DFT results

We ran BEEF-vdW on triclinic AsSe$_3$S$_2$F [P1, no. 1] (remark: doubtful: it relaxed to a cell whose proportions differ from the given one's by over 8%) and found that its hole mass (harmonic mean over directions) is 0.758 m_e and its energy of mixing from AsS5F and AsSe5F in the P1 structure is 8.405 meV/atom.
We ran optPBE-vdW on tetragonal Al$_2$AuTi$_3$ [P4/mmm, no. 123] (remark: without LO-TO splitting) and found that its top optical phonon is 309 cm-1.
We ran LDA on orthorhombic AlGa$_5$N$_6$ [Cmmm, no. 65] (under biaxial strain of +2% in the (001) plane, other dimensions fixed) and found that its calculated band gap is 0.30 eV.
We ran r2SCAN on triclinic Au$_2$BaSiTe$_3$Se [P1, no. 1] (ε = +1.6% along [100], all other strain components zero) and found that its energy relative to the unstrained cell is 0.916 meV/atom and its uniaxial stress, positive in tension is 0.558 GPa.
When monoclinic NiMn$_3$Fe$_2$ [C2/m, no. 12] is calculated with PBEsol (remark: not the ground state; doubtful), the density is 9.004 g/cm³, the mean distance to the nearest neighbour is 2.414 Å, the lattice constant a is 7.757 Å, the lattice constant b is 3.452 Å, the lattice constant c is 4.888 Å and the β of the conventional cell is 109.2 °.
When monoclinic InZnTlI$_2$Br$_4$ [C2, no. 5] is calculated with LDA, the hole mass (harmonic mean over directions) is 0.650 m_e.
When Ti4Ga3 [P6/mmm] is calculated with PBEsol, the lowest optical phonon at the zone centre (negative if imaginary) is 126.6 cm⁻¹.
When rhombohedral InN [R3m, no. 160] is calculated with PBEsol (remark: without LO-TO splitting), the top optical phonon is 573 cm-1. Experiment gives InN (F-43m) a highest zone-centre phonon of 457 cm⁻¹ (film, Raman scattering).
We ran RS-DDH on alpha-quartz SiO2 [P3221] (+4.5% shear strain between [1-100] and [0001]) and found that its calculated band gap is 10.02 eV. In the lab, unstrained SiO2 (hexagonal, P3121) shows a band gap of 8.9 eV (direct).
When CaGe3S4 [Pm] (+2.4% biaxial strain in the (010) plane, other dimensions held) is calculated with rVV10, the calculated band gap is 0.84 eV.
We ran optB86b-vdW on orthorhombic WNbB [Cmcm, no. 63] and found that its volume is 12.9 Å³/atom.
We ran r2SCAN on orthorhombic AlScMgS$_4$ [Imma, no. 74] and found that its calculated smallest direct gap is 1.481 eV.
When H2InCl5 [P1] is calculated with AFQMC, the cohesive energy is 2.667 eV/atom.
We ran PET-MAD-S 1.6+D3(BJ) (machine-learned potential) on GaAlPSb [P-4m2] (at 4.5 GPa) and found that its volume is 22.7 Å³/atom.
We ran r2SCAN on orthorhombic CuV$_3$ [Cmmm, no. 65] (constrained to the V$_3$Pd lattice) and found that its mean distance to the nearest neighbour is 2.563 Å and its mean distance from the Cu site to its 8 nearest neighbours is 2.622 Å.
We ran r2SCAN on orthorhombic Li$_4$K$_2$PSb [Pmm2, no. 25] and found that its mean electron mass is 0.31 m_e.